Computed values

compound	space group	case	functional	remark	result	lab value
Ce5Zr3O16	C222, no. 21	-	TASK	-	TASK-calculated energy separation between the lowest direct gap and the fundamental gap 0.02 eV	-
Ag2HgSnTe2S2	C2, no. 5	-	DFT-r2SCAN	-	heat of formation -0.2 eV atom⁻¹	-
L12 FeNi3	Pm-3m	-	DFT-PBEsol	-	average current spin polarisation with electron–phonon scattering alone 92 %; maximum spin polarization of the phonon-limited current over all directions 92 %; magnitude of the mean phonon-limited current spin polarization 92 %; ρph(300 K) along the most conductive axis 2.05 μΩ-cm	-
CsCl-type TaW (111)	-	-	DFT-r2SCAN	-	specific surface energy 3.5 J/m²	-
Sc5SbTe5	C2/m	(010) surface	DFT-r2SCAN	-	workfunction 3.8 eV	-
Fe2Ni3 (11-2)	C2/m, no. 12	-	DFT-r2SCAN	-	workfunction 5.0 eV	-
Ti3Cu4Ga4	Immm, no. 71	-	DFT-r2SCAN	-	site magnetic moment (max.) 0.51 μB; μ_0M_s 0.00 T; magnitude of the spin polarization at the Fermi level 0.00 %; magnetic energy difference ΔE = E_other − EFM (lowest-energy other order) -10 meV per magnetic atom	-
Nb3Mo (110)	Fm-3m, no. 225	-	DFT-r2SCAN	-	specific surface energy 2.4 J/m²	-
Sc2GeTe4	C2/m	-	the Wannier-Mott model (on r2SCAN's masses and permittivity)	by the Wannier-Mott model	calculated exciton binding energy included in the optical gap 0.01 eV	-
TmCuIn2	I4/mmm	-	DFT-r2SCAN	-	phonon-limited resistivity at 300 K along the most conductive direction (r2SCAN, with any spin-orbit correction) 11.01 μΩ-cm	-
cobalt(II) tantalate (CoTa2O6)	P42/mnm, no. 136	-	r2SCAN+U, with HSE06's ε∞	-	static relative permittivity 31	static permittivity 29 (microwave dielectric measurement)
PrMn2Si2	I4/mmm, no. 139	-	r2SCAN+DMFT at 600 K with a fixed double counting	-	relative change in ρ at one-tenth of the assumed scattering rate 0.00 %; thermoelectric power factor S²σ of the paramagnetic phase at 600 K from DMFT 0.0 μW/(cm K²); κe (DMFT, 600 K) 5.72 W m⁻¹ K⁻¹	-
BeGa2O4	R-3	-	DFT-r2SCAN	-	shear modulus of elasticity 58 GPa; E 155 GPa	-
Pt5Cu2Sn	P4/mmm	-	DFT-r2SCAN	-	cell volume per atom 15 Å³ per atom	-
Pb2TiO4	P42/mbc	-	DFT-r2SCAN	-	magnetic moment 0.0 μB per atom	-
Sc2Zr3Ge4	Pnma, no. 62	-	DFT-r2SCAN	-	shear modulus of elasticity 52 GPa; E 135 GPa	-